Computed values

| Crystal | Space group | Theory | Result | lab value |
|---|---|---|---|---|
| Pd5CaB2 | Immm | r2SCAN | ħω_p (intraband, unscreened) 4.25 eV; lowest bare plasma energy over all polarisations 3.55 eV; plasmonic figure of merit −ε′/ε″ at 633 nm 0.18; solar energy absorption of an opaque layer 41 %; visible light transmittance of a 10 nm film 22 %; width of the hyperbolic region 0.00 eV | - |
| InY2La | P4/mmm | r2SCAN | ħω_p (intraband, unscreened) 3.45 eV; lowest bare plasma energy over all polarisations 2.05 eV; lowest plasmon energy 11.99 eV; solar energy absorption of an opaque layer 43 %; visible light transmittance of a 10 nm film 23 %; width of the hyperbolic region 0.00 eV | - |
| Y2CaCSb | P4/mmm | r2SCAN | ħω_p (intraband, unscreened) 3.46 eV; lowest bare plasma energy over all polarisations 3.32 eV; lowest plasmon energy 13.43 eV; solar energy absorption of an opaque layer 60 %; visible light transmittance of a 10 nm film 51 %; width of the hyperbolic region 0.00 eV | - |
| LaPdCuIn | R3m | r2SCAN | ħω_p (intraband, unscreened) 4.80 eV; lowest bare plasma energy over all polarisations 2.97 eV; lowest plasmon energy 11.64 eV; plasmonic figure of merit −ε′/ε″ at 633 nm 0.30; solar energy absorption of an opaque layer 41 %; visible light transmittance of a 10 nm film 42 % | - |
| AuRhZr2 | Amm2 | r2SCAN | ħω_p (intraband, unscreened) 3.32 eV; lowest bare plasma energy over all polarisations 3.26 eV; lowest plasmon energy 14.21 eV; plasmonic figure of merit −ε′/ε″ at 633 nm 0.01; solar energy absorption of an opaque layer 43 %; visible light transmittance of a 10 nm film 26 % | - |
| hexagonal MgB2 | - | r2SCAN | ħω_p (intraband, unscreened) 7.10 eV; lowest bare plasma energy over all polarisations 6.74 eV; plasmonic figure of merit −ε′/ε″ at 633 nm 1.3; solar energy absorption of an opaque layer 27 %; visible light transmittance of a 10 nm film 61 %; width of the hyperbolic region 0.00 eV | plasma energy = 6.3 eV (roughly, along c, from the spectral weight below 1.7 eV, at room temperature, by ellipsometry and reflectivity, on a single crystal) |
| GaCuPt6 | Fm-3m | r2SCAN | ħω_p (intraband, unscreened) 4.77 eV; lowest plasmon energy 22.05 eV; plasmonic figure of merit −ε′/ε″ at 633 nm 0.13; solar energy absorption of an opaque layer 31 %; visible light transmittance of a 10 nm film 15 %; avg. Im ε_inter for λ from 800 to 2500 nm 66 | - |
| Rh7Y3Si4 | C2/m | r2SCAN | ħω_p (intraband, unscreened) 2.47 eV; lowest bare plasma energy over all polarisations 1.90 eV; lowest plasmon energy 17.78 eV; plasmonic figure of merit −ε′/ε″ at 633 nm 0.01; solar energy absorption of an opaque layer 42 %; visible light transmittance of a 10 nm film 21 % | - |